Computed values

[PBEsol] GdZn in Pm-3m: average volume per atom = 22 Å^3/atom [experiment: volume = 23.68 Å³/atom (diffraction)]
[MACE-MPA-0 (machine-learned potential)] Cs2H4AsPO8 in Pm: average volume per atom = 16 Å^3/atom
[SevenNet-l3i5+D3(BJ) (machine-learned potential)] In6Te2Se3S in Cm: average volume per atom = 27 Å^3/atom
[PBE] ordered MgSn0.5Ge0.5O3 in R3: average volume per atom = 11 Å^3/atom
[LDA] Y4HfZrSi2O14 in Cm: average volume per atom = 14 Å^3/atom
[PET-OMat-S (machine-learned potential)] Ca3AsBr3 in Pm-3m: average volume per atom = 30 Å^3/atom
[PET-OMAD-S (machine-learned potential)] wurtzite HgSe: average volume per atom = 29 Å^3/atom [experiment: HgSe (F-43m): volume = 28.07 Å³/atom (diffraction)]
[MACE-MPA-0 (machine-learned potential)] WPb2 in P6222: average volume per atom = 22 Å^3/atom